DFT results

Task: estimate the HSE06 result for Ga2BaSb in P4mm.
Answer: V/N 30.2 Å^3/atom

Q: What does HSE06 give for InCdMoF6 in P312?
A: The highest spin magnetic moment among all atomic sites is 2.009 μ_B.

Q: What does r²SCAN give for Ba2SiO4 in Fddd (using the Sr2SiO4 cell parameters)?
A: The theoretical smallest direct gap is 5.093 eV.

Q: What does PET-OMAD-S (machine-learned potential) give for CaAu2GaAl in I-4m2 (remark: without LO-TO splitting)?
A: The highest phonon wavenumber at q = 0 (without LO–TO splitting) is 256 cm-1.

Q: What does rVV10 give for HfNb2Se6 in P-31m?
A: The V/N is 23.6 Å^3/atom.

Task: estimate the HSE06 result for B4P3N in Imm2.
Answer: theoretical VBM–CBM gap 0.86 eV

Task: estimate the r²SCAN result for Rh4Pt3Ir in R-3m (under an applied pressure of 4.5 GPa).
Answer: density of electronic states g(E) within roughly 0.2 eV on either side of the Fermi level 1.428 states/eV per atom

Task: estimate the r2SCAN+rVV10 result for V4Si3GeS4 in I-42m.
Answer: lowest optical phonon frequency at Γ (imaginary shown as negative) 111.0 cm-1

Q: What does r²SCAN give for CrV3Hf2 in R-3m?
A: The V/N is 15.8 Å^3/atom.

Task: estimate the HISS+SOC result for CaCs2BrClI2 in Immm.
Answer: theoretical VBM–CBM gap 5.35 eV

Q: What does SevenNet-l3i5 (machine-learned potential) give for NiZn5 in R32?
A: The formation energy per atom is -0.13 eV per atom.

Q: What does HLE17 give for W3MoS8 in Pmm2?
A: The theoretical VBM–CBM gap is 1.04 eV.
When Mo0.25W0.75S2 (alloy, P63/mmc) is measured, the band gap is 2.27 eV (1 layer, 300 K, scanning tunnelling spectroscopy).

Q: What does vdW-DF3-opt2 give for Al7As5Sb2 in R3m?
A: The hole eff. mass (directional harmonic avg.) is 0.280 m_0.

Q: What does r2SCAN+D3(BJ) give for WMo3SSe7 in P3m1 (at 3 GPa)?
A: The volumetric strain is -5.261 %.

Task: estimate the HISS result for Al2ZnNiEu in I4mm.
Answer: theoretical VBM–CBM gap 0.00 eV

Task: estimate the rigid-ion Morse (force field) result for Mg2SiO4 in P-3m1 (+1% biaxial strain in the (0001) plane).
Answer: V/N 10.9 Å^3/atom
When unstrained Mg2SiO4 (Pnma) is measured, the volume is 10.37 Å³/atom (295 K, diffraction).

Q: What does MACE-MPA-0 (machine-learned potential) give for TeSeO4 in Ima2?
A: The frequency of the highest optical mode at Γ in the computed cell is 767.2 cm-1.

Task: estimate the WC result for Al2CN2O2 in P63/mmc.
Answer: electron effective mass 1.58 m_0

Task: estimate the BLYP result for SnLiRbCl6 in P312.
Answer: electron effective mass 1.02 m_0

Q: What does PBEsol give for reidite (ZrSiO4) in I41/a?
A: The Voigt–Reuss–Hill shear modulus is 110.0 GPa, the VRH Young's modulus is 286.8 GPa, the elastic modulus C11 is 436.9 GPa, the elastic modulus C12 is 193.3 GPa, the elastic modulus C13 is 153.8 GPa and the elastic modulus C33 is 342.2 GPa.
Measurements on ZrSiO4 (zircon, I41/amd) find a shear modulus of 109 GPa (single crystal, 298 K, isotropic average, nonmetamict) and a Young's modulus of 230 GPa (298 K, approximate).

Q: What does SevenNet-l3i5 (machine-learned potential) give for CuTiGe in P4/nmm?
A: The elastic modulus C44 is 52.55 GPa, the Poisson's ratio (Voigt–Reuss–Hill average) is 0.330, the speed of sound (longitudinal, polycrystalline) is 5.455 km/s, the polycrystalline shear wave velocity is 2.748 km/s and the elastic Debye temperature θ_D is 373.1 K.

Task: estimate the HSE06 result for Cd3Zn2MgSe3Te3 in Cm.
Answer: theoretical VBM–CBM gap 1.17 eV

Q: What does evGW0@r2SCAN give for α-AlAgO2?
A: The theoretical VBM–CBM gap is 3.08 eV.
In the lab, it shows an optical gap of 3.6 eV (powder, diffuse reflectance).

Q: What does r2SCAN+D4 give for Ga4BAs5 in R3m (+1% axial strain in the [11-20] direction)?
A: The V/N is 20.8 Å^3/atom.

Task: estimate the r2SCANh result for Sn2CdPb2S5 in R-3m ((0001) plane strained biaxially by +0.75%).
Answer: V/N 24.6 Å^3/atom

Q: What does rVV10 give for Hf3S2SeTe3 in R3 (-3% biaxial strain in the (0001) plane)?
A: The density of electronic states g(E) within roughly 0.2 eV on either side of the Fermi level is 0.311 states/eV per atom, the ΔE vs. the undeformed cell is 17.57 meV/atom and the average in-plane stress (tensile positive) is -3.509 GPa.

Task: estimate the PBEsol result for GaMo2Ti in P4/mmm.
Answer: ρ_0λ along c 12.99 10⁻¹⁶ Ω m²

Q: What does r²SCAN give for rock-salt PbTe in Fm-3m (+2.25% uniaxial strain along [110], other dimensions held) (remark: without LO-TO splitting)?
A: The highest phonon wavenumber at q = 0 (without LO–TO splitting) is 17 cm-1.
Measurements on unstrained PbTe (Fm-3m) find a highest zone-centre phonon of 31.7 cm⁻¹ (a transverse optical mode, at 300 K).

Task: estimate the PBEsol result for In4Li5 in P-3m1.
Answer: density of electronic states g(E) within roughly 0.2 eV on either side of the Fermi level 0.165 states/eV per atom

Q: What does r²SCAN give for Zr2AgIn in P4/mmm?
A: The basal-plane ρλ is 10.38 10⁻¹⁶ Ω m² and the ρ_0λ along c is 24.57 10⁻¹⁶ Ω m².

Q: What does r²SCAN give for HgZn2S3 in Imm2 (remark: without LO-TO splitting)?
A: The highest phonon wavenumber at q = 0 (without LO–TO splitting) is 328 cm-1.

Task: estimate the HSE06 result for CuY3N in Pm-3m.
Answer: density of electronic states g(E) within roughly 0.2 eV on either side of the Fermi level 1.197 states/eV per atom, elastic modulus C11 68.22 GPa, elastic modulus C12 93.81 GPa and elastic modulus C44 29.34 GPa